NaCl-type cerium monoxide (110), t$_{film}$ = 12.2 Å by HSE06 (remark: doubtful: it includes the strain energy of another functional's geometry) → surface energy 1.60 J/m2
K$_2$PuCl$_6$ (110) in C2/m, t$_{film}$ = 11.7 Å by HSE06 → electron affinity 4.93 eV
PdZn$_5$ in Amm2 by r²SCAN → density of states within about 0.2 eV of the Fermi level 0.249 states/eV per atom
ordered SnS$_{1.25}$Te$_{0.75}$ in P3m1, neutral native S interstitial (S$_\text{i}$), 36 atoms per supercell, pure elements as reference by mBEEF (remark: doubtful: it includes the strain energy of another functional's geometry) → formation energy 0.60 eV
ordered Hf$_{0.5}$Ti$_{0.5}$Pd$_2$O$_6$ in C2/m by GGA-PBEsol → mean electron effective mass 0.68 m_e
TiRh$_3$, (111)-oriented film, t ≈ 13 Å, outermost Rh atoms replaced with Ir by GGA-PBEsol → work function 5.11 eV
ordered Hf$_{0.375}$Zr$_{0.5}$Ti$_{0.125}$N in R$\bar{3}$m, B replacing N (BN) (next to 3 Hf and 3 Zr), 1 out of 16 by HSE06 → substitution energy 2.21 eV
K$_2$Li$_2$RhO$_4$ in C2/m by r²SCAN (remark: doubtful: the k-points may have missed a band edge, or a crossing of bands) → computed gap between filled and empty levels 0.050 eV
ordered Mg$_{0.5}$Cd$_{0.5}$S$_{0.75}$Se$_{0.25}$ in Cm by GGA-PBEsol → lowest optical phonon at the zone centre (negative if imaginary) 39.22 cm⁻¹
ordered Cd$_{0.25}$Hg$_{0.75}$S$_{0.5}$Te$_{0.25}$Se$_{0.25}$ in Amm2 by GGA-PBEsol → bulk modulus 52 GPa
HfTiC2 in Pmmn by r²SCAN → formation energy -1.04 eV/atom
BaCaCdAsBi in Cmc2$_1$ by r²SCAN → computed band gap 0.63 eV
rutile-type palladium(II) fluoride (001) in P4$_2$/mnm, t$_{film}$ = 8.7 Å by WC (remark: doubtful: it includes the strain energy of another functional's geometry) → surface energy 0.60 J/m2
BaReF6 in R-3m by r²SCAN (remark: doubtful) → mean electron effective mass 4.17 m_e
ordered GaTe$_{0.25}$Se$_{0.375}$S$_{0.375}$ in P1, neutral Te monovacancy (VTe) (site 2 of 2), 32 atoms per supercell, pure elements as reference by HSE06+D3(BJ) (remark: doubtful: it includes the strain energy of another functional's geometry) → formation energy 2.22 eV
strontia in P4$_2$/mnm by G0W0+BSE → refractive index at 589 nm with excitons 1.845; vs experiment: SrO (rock-salt, Fm-3m): refractive index = 1.87 (at 589 nm)
Ta$_7$BiGa$_4$C$_4$ in P$\bar{3}$m1, two solute atoms far from each other by GGA-PBEsol → shortest distance between the two Bi atoms 5.345 Å
Ru$_2$CoCu$_2$Al$_5$ in P4mm, Ni replacing Co (NiCo), 1 out of 4 by r²SCAN → spin polarisation near the Fermi level 0.22 %, largest spin moment on one atom 0.866 μB
GaAl$_2$P$_2$Sb in I$\bar{4}$m2 by PET-OMat-S (machine-learned potential) → shear modulus (Hill average) 37.07 GPa, Young's modulus (Hill average) 93.59 GPa, elastic constant C11 122.8 GPa, elastic constant C12 24.91 GPa, elastic constant C13 48.62 GPa, elastic constant C33 101.1 GPa
Ti$_2$Sn in Cmcm by r²SCAN → volume 18.3 Å³/atom; vs experiment: Ti2Sn (P63/mmc): volume = 17.81 Å³/atom (diffraction)
In$_2$Po$_5$ in C2/m by rVV10 → formation energy -0.10 eV/atom
ZnIrF6 in R-3, Nb substituting for Ir, 1 in 4 by GGA-PBEsol → density of states within about 0.4 eV of the Fermi level 0.508 states/eV per atom, spin polarisation near the Fermi level -41.06 %, net spin moment of the cell 2 μB, largest spin moment on one atom 0.379 μB
Sc$_4$ZrPd$_5$ in P4/mmm by MACE-MPA-0 (machine-learned potential) → shear modulus (Hill average) 29.71 GPa, Young's modulus (Hill average) 81.41 GPa, elastic constant C11 128.2 GPa, elastic constant C12 83.93 GPa, elastic constant C13 95.25 GPa, elastic constant C33 139.2 GPa
LaY$_3$Ni$_8$ in Cm by r²SCAN → density of states within about 0.4 eV of the Fermi level 0.633 states/eV per atom